{"formula": "ordered PbZr₀.₅Ti₀.₅O₃", "sg": "P4mm, tetragonal", "case": "-1% biaxial strain in the (001) plane", "xc": "GGA-PBEsol", "strain perpendicular to the (001) plane [%]": 1.952}
{"formula": "ordered CdSe₀.₂₅S₀.₇₅", "sg": "P4̄3m, cubic", "xc": "r²SCAN", "remark": "without LO-TO splitting", "ω_max(Γ) [1/cm]": 276}
{"formula": "Mg₄ZrN₄", "sg": "P4̄3m, cubic", "case": "+1% biaxial strain in the (001) plane", "xc": "rVV10", "hole effective mass m_h* harmonically averaged over directions [m_0]": 1.250}
{"formula": "La₂PbHfO₆", "sg": "R3̄, rhombohedral", "case": "at 8 GPa", "xc": "HSEsol", "calculated smallest direct gap [eV]": 3.335}
{"formula": "Ni3Fe", "sg": "I4/mmm", "xc": "GGA-PBEsol", "volume per atom [Å³/atom]": 10.6, "observed": "Ni3Fe (Pm-3m): volume 11.14 Å³/atom (diffraction)"}
{"formula": "CrReS₆", "sg": "P4/m, tetragonal", "xc": "PET-OMAD-S (machine-learned potential)", "volume per atom [Å³/atom]": 18.9}
{"formula": "ordered In₀.₅Al₀.₅Sb", "sg": "Pmn2₁, orthorhombic", "xc": "GGA-PBEsol", "theoretical density [g/cm³]": 5.034, "nearest-neighbor distance averaged over all atoms [Å]": 2.700, "cell parameter a [Å]": 4.475, "b-axis length [Å]": 7.736, "lattice constant c [Å]": 7.344, "first-shell ⟨d⟩ at the Sb site [Å]": 2.713}
{"formula": "HfTi3N4Cl4", "sg": "Cmm2", "xc": "LDA", "remark": "doubtful: it includes the strain energy of another functional's geometry", "E_f [eV per atom]": -1.93}
{"formula": "BaAl₄", "sg": "I4/mmm, tetragonal", "xc": "GGA-PBEsol", "volume per atom [Å³/atom]": 23.1}
{"formula": "ordered Ge₀.₇₅Si₀.₂₅O₂", "sg": "C2/m, monoclinic", "xc": "HSE06@PBE", "calculated VBM–CBM gap [eV]": 4.15}
{"formula": "PtRuGeSi", "sg": "Pm", "case": "on the lattice of PtNiGeSi", "xc": "GGA-PBEsol", "nearest-neighbor distance averaged over all atoms [Å]": 2.403, "⟨d_NN⟩ (Ru site, 10-fold coordination) [Å]": 2.593}
{"formula": "CrTiCN", "sg": "Cm, monoclinic", "xc": "r²SCAN", "net spin moment [μ_B/atom]": 0.00}
{"formula": "Zr2RuNb2N5", "sg": "R3m", "xc": "r²SCAN+rVV10", "remark": "doubtful: it includes the strain energy of another functional's geometry", "E_f [eV per atom]": -1.27}
{"formula": "In4TeSeS2", "sg": "R3m", "case": "+2.25% shear strain between [1-100] and [0001]", "xc": "LDA", "calculated VBM–CBM gap [eV]": 0.15}
{"formula": "TiSnSSe₃", "case": "atomically thin sheet", "xc": "GGA-PBEsol", "electron work function [eV]": 5.79}
{"formula": "ordered Sn₀.₅Ge₀.₅S₀.₅Se₁.₅", "sg": "P3m1, trigonal", "case": "+2% uniaxial strain along [1-100]", "xc": "HSE06", "calculated smallest direct gap [eV]": 1.152}
{"formula": "Pb2SSe", "sg": "R-3m", "xc": "GGA-PBEsol", "calculated smallest direct gap [eV]": 0.184, "observed": "PbS0.5Se0.5 (alloy, Fm-3m): band gap 0.33 eV (300 K)"}
{"formula": "HfTi₂N₃", "sg": "P3̄m1, trigonal", "xc": "GGA-PBEsol", "volume per atom [Å³/atom]": 10.0}
{"formula": "sinoite (disilicon dinitride oxide)", "case": "+2.4% biaxial strain in the (010) plane", "xc": "GGA-PBEsol", "ε_s": 6.3, "observed": "unstrained Si2N2O (Cmc21): static permittivity 4.8 (ceramic, at 10 GHz)"}
{"formula": "Mn₂Fe₂PtNi₅", "sg": "P4mm, tetragonal", "case": "-1% uniaxial strain along [001]", "xc": "GGA-PBE", "DOS near E_F (about ±0.2 eV) [states/eV per atom]": 1.019, "spin polarisation in the vicinity of the Fermi level [%]": -43.39, "largest on-site spin moment [μ_B]": 3.343, "strain energy [meV/atom]": 0.288, "tension-positive uniaxial stress [GPa]": -0.843}
{"formula": "Hf₄AuCuAl₆", "sg": "C2/m, monoclinic", "xc": "MACE-MPA-0 (machine-learned potential)", "lowest q = 0 optical phonon frequency ν_opt (minus sign if imaginary) [1/cm]": 65.92}
{"formula": "ordered Sc₀.₂₅Ga₀.₅Al₀.₂₅N", "sg": "P4̄2m, tetragonal", "case": "at 4 GPa", "xc": "GW (G0W0 from PBE)", "calculated VBM–CBM gap [eV]": 3.82}
{"formula": "KHg₂", "sg": "Imma, orthorhombic", "case": "+1.2% uniaxial strain along [100]", "xc": "GGA-PBE", "calculated VBM–CBM gap [eV]": 0.00, "observed": "unstrained KHg2 (Imma): band gap 0 eV (a metal, no gap)"}
{"formula": "Cu₄BiAs₃S₄", "sg": "Pm, monoclinic", "case": "-0.8% biaxial strain in the (001) plane", "xc": "RPBE+D3", "calculated VBM–CBM gap [eV]": 0.00}